compound	symmetry	system	theory	remark	calculated bandgap [eV]	measured
cesium copper tribromide	C2221, No. 20	biaxial ε_∥ = -1.5%, (010) plane	DFT-PBEsol	-	0.17	unstrained CsCuBr3 (orthorhombic, face-sharing octahedral dimers, C2221): band gap 1.8 eV (powder, 300 K, diffuse reflectance UV-Vis)
lithium chloride	P63/mmc, No. 194	-	GW (G₀W₀@PBE)	-	8.89	LiCl (rock salt, Fm-3m): band gap 9.4 eV (mostly low-temperature values)
rutile SnO2	P42/mnm	-	DFT-HSE06	-	2.73	band gap 3.59 eV (rutile, direct forbidden)
ordered Hg0.5Mg0.5Se0.5Te0.5	R3m, No. 160	under +6.75% shear between [11-20] and [0001]	GW (G₀W₀@PBE)	-	0.82	-
rock-salt MgSe	Fm-3m	-	DFT-PBE	-	1.75	MgSe (zinc blende, F-43m): band gap 4.05 eV (300 K)
Ba2ScTaO6	Pmm2	-3% uniaxial strain along [100]	B3LYP	-	3.38	unstrained Ba2ScTaO6 (Fm-3m): band gap 4.66 eV (powder, diffuse reflectance)
SnMgCSe	R3m, No. 160	-2.4% uniaxial deformation along [11-20]	DFT (LDA)	-	0.00	-
hafnium germanate	I-4m2, No. 119	-	DFT-PBE	-	2.80	-
niobium pentoxide	P2/m, No. 10	-	PBE0@PBE	-	4.24	band gap 3.1 eV (monoclinic, powder, diffuse reflectance spectroscopy)
Pb2Zr2Ca	P4/nmm, No. 129	-	revPBE	-	0.00	-
rhombohedral double perovskite TaBiBa2O6	-	(0001) biaxial strain, ε_∥ = +2%, ε_⊥ = 0	HSE06@PBE	-	3.72	TaBiBa2O6 (R-3): band gap 3.2 eV (film, 40 nm, optical absorption)
Fe3RuC4	R3, No. 146	(11-20) biaxial strain, ε_∥ = -2.25%, ε_⊥ = 0	DFT (LDA)	doubtful: the k-points may have missed a band edge, or a crossing of bands	0.21	-